Simulation summary

Sr4ScNbSe8 in C2/m
functional: revTPSS
computed bandgap: 0.00 eV

ordered Mg0.5Cd0.25Zn0.25O in Cm
functional: rVV10
computed bandgap: 1.25 eV

Hf2TaS5Se in Cm, -1.5% biaxial strain in the (001) plane
functional: DFT-PBE
computed bandgap: 0.00 eV

Li2CuO2 in C2/c, -1.5% uniaxial strain along [100]
functional: DFT-PBEsol
computed bandgap: 0.00 eV

MgCl2 in Pnnm
functional: GW (G0W0@PBE)
computed bandgap: 7.61 eV
observed: MgCl2 (R-3m): band gap 9.2 eV

Co3Fe in Pm-3m, on the lattice of Pt3Fe
functional: PW91
computed bandgap: 0.00 eV

CaPtCdSn in Amm2, +1.5% biaxial strain in the (010) plane
functional: DFT-PBEsol
computed bandgap: 0.00 eV

BiCuSeO in P4/nmm, at 2.5 GPa
functional: WC
computed bandgap: 0.26 eV
observed: BiCuSeO (ZrCuSiAs type, P4/nmm) at ambient pressure: band gap 0.8 eV

ordered Ba0.5Sr0.5TiO3 in Amm2, +1.5% uniaxial strain along [001]
functional: DFT-PBE
computed bandgap: 1.84 eV
observed: Ba0.5Sr0.5TiO3 (alloy, Pm-3m): band gap 3.46 eV (film, optical absorption edge)

cubic CaF2, -0.5% uniaxial strain along [001]
functional: PBE0@PBE
computed bandgap: 9.99 eV
observed: unstrained CaF2 (fluorite, Fm-3m): band gap 12.2 eV (low temperature)

Ta2Si3C5 in R3m
functional: LDA (VWN)
computed bandgap: 0.00 eV

Sb2TiAlO6 in Pmm2, on the lattice of Sb2TiFeO6
functional: DFT-r2SCAN
computed bandgap: 0.00 eV

Sr2MgWO6 in I4/m
functional: HSE06@PBE
computed bandgap: 4.75 eV
observed: optical gap 3.6 eV (at room temperature, from the onset of optical absorption)

ordered Sn0.5Si0.125Ge0.375 in P3m1, -1.5% biaxial strain in the (0001) plane
functional: DFT-r2SCAN
computed bandgap: 0.00 eV

GaB2PAs2 in P3m1
functional: DFT (LDA)
computed bandgap: 0.40 eV

CuInBr4 in C2/m, on the lattice of CuGaBr4
functional: DFT (LDA)
computed bandgap: 0.29 eV

ZrTi5N6 in C2/m
functional: r²SCAN+rVV10
computed bandgap: 0.00 eV

ordered InSe0.5S0.5, atomically thin sheet
functional: DFT-HSE06
computed bandgap: 2.67 eV

ordered SrZr0.5Ti0.5O3 in P4/mmm
functional: DFT-PBEsol
computed bandgap: 1.81 eV

LaRe3Si2 in P6/mmm, +2% biaxial strain in the (0001) plane
functional: DFT-PBE
computed bandgap: 0.00 eV

TaNbCN in R3m, +4.5% shear strain between [1-100] and [0001]
functional: DFT-PBE
computed bandgap: 0.00 eV

Ba4AlFeNb2O12 in Amm2
functional: vdW-DF-cx
computed bandgap: 0.36 eV

SnCd2SeTe2 in P-3m1
functional: DFT-PBEsol
computed bandgap: 0.00 eV

ordered SnSiTe2.25S0.75 in P1
functional: LAK
computed bandgap: 1.26 eV

HfSnO4 in R-3m
functional: DFT-PBEsol
computed bandgap: 1.78 eV

ordered Sn0.5Ge0.5 in R3m, +1% biaxial strain in the (0001) plane
functional: DFT-PBEsol
computed bandgap: 0.00 eV

W2Co2CS in Pmn21, +2% uniaxial strain along [010]
functional: PW91
computed bandgap: 0.00 eV

ordered PbZr0.5Hf0.5O3 in P4/mmm
functional: mBJ
computed bandgap: 3.47 eV

TlInP2 in R3m, -1% biaxial strain in the (11-20) plane
functional: DFT-PBE
computed bandgap: 0.00 eV

alpha-Ge3N4, -1% biaxial strain in the (0001) plane
functional: DFT-PBEsol
computed bandgap: 2.44 eV

PbSe, atomically thin sheet
functional: HSE03
computed bandgap: 1.55 eV

SrTiO3 in R3m
functional: B3LYP
computed bandgap: 3.72 eV
observed: SrTiO3 (perovskite): band gap 3.2 eV (n-type anode, band-gap light photon energy)